PET-OMat-S (machine-learned potential) predicts that Cu2MgGeSe4 (I-42m) (remark: without LO-TO splitting) has an ω_max(Γ) of 283 cm^-1.

PBEsol predicts that AlZnCuBa (R3m) has a C13 of 17.42 GPa, a C33 of 79.17 GPa, a C44 of 9.85 GPa, a VRH Poisson's ratio of 0.297, a longitudinal sound velocity v_l (polycrystalline) of 3.922 km s⁻¹ and a shear sound speed (polycrystalline) of 2.107 km s⁻¹.

HSE06 predicts that Pb4BeSSe4 (R3m) has a formation enthalpy of -0.44 eV per atom.

r²SCAN predicts that Al2Ga2Sr2TeS7 (Cm) (+2.4% uniaxial strain along [100], other dimensions held) has a total energy per atom referenced to zero strain of 2.380 meV/atom and a tension-positive uniaxial stress of 1.233 GPa.

DSH predicts that Na3InP2 (Ibam) (-3% biaxial strain in the (001) plane) has a calculated minimum direct band gap of 1.856 eV. In experiments on unstrained Na3InP2 (P21/c), the band gap is 1.37 eV (powder, UV-Vis reflectance).

PET-MAD-S 1.6 (machine-learned potential) predicts that CdSnAsBi (I212121) has an elastic-constant Debye temperature T_D of 169.0 K.

r²SCAN gives PbZrCaO5 (P-1) (-1.2% uniaxial strain along [100]) (remark: without LO-TO splitting) an ω_max(Γ) of 707 cm^-1.

PET-OMat-S (machine-learned potential) gives CsVTe3 (C2221) a bulk modulus B_0 of 13 GPa.

PBEsol gives CuCr5 (Cmmm) a density of states within about 0.2 eV of the Fermi energy of 0.908 states/eV per atom, a Hill-averaged shear modulus G_H of 86.31 GPa, a Hill-averaged Young's modulus of 233.0 GPa, a VRH Poisson's ratio of 0.350, a longitudinal sound velocity v_l (polycrystalline) of 6.844 km s⁻¹ and a shear sound speed (polycrystalline) of 3.289 km s⁻¹.

HSE06 predicts that Pd8Zr (I4/mmm) has a formation enthalpy of -0.55 eV per atom.

r²SCAN predicts that orthorhombic AgCNS (Pnnm) (-2% biaxial strain in the (001) plane) has a maximum distance from Ag to its first-shell neighbors of 2.192 Å and an ε_⊥ (normal to the (001) plane) of 3.316 %.

r²SCAN predicts that PbRh4Y4Si3 (I4mm) (remark: without LO-TO splitting) has an ω_max(Γ) of 323 cm^-1.